First-principles data

With PBEsol, we obtain for ordered Mg₀.₅Zn₀.₅La₂Ag (space group R3̄m) (uniaxial [0001] strain of +0.5%) a cell volume per atom of 26.9 A^3/atom.
With vdW-DF3-opt2, we obtain for Ni2In-type SrH₂ a cell volume per atom of 13.4 A^3/atom. In the lab, SrH2 (Pnma) shows a volume of 14.93 Å³/atom (293 K, diffraction).
Calculations on Cu₄Cd₂HfSnS₈ (space group Amm2) (uniaxial [100] strain of +1.6%) with PBEsol yield a cell volume per atom of 20.8 A^3/atom.
With r2SCAN-L, we obtain for NbInF3 (space group Pm-3m) a cell volume per atom of 15.9 A^3/atom.
With MACE-MPA-0 (machine-learned potential), we obtain for the indium aluminum phosphide In₂AlP₃ (space group Cmcm) a cell volume per atom of 19.5 A^3/atom.
Calculations on the barium magnesium cobalt phosphide BaMgCo₅P₂ (space group P4/mmm) with MACE-MPA-0 (machine-learned potential) yield a cell volume per atom of 15.5 A^3/atom.
Calculations on FeCuP2O6 (space group R3) with PBEsol yield a cell volume per atom of 14.1 A^3/atom.
With LDA, we obtain for RbKNaSb (space group P63mc) a cell volume per atom of 36.1 A^3/atom.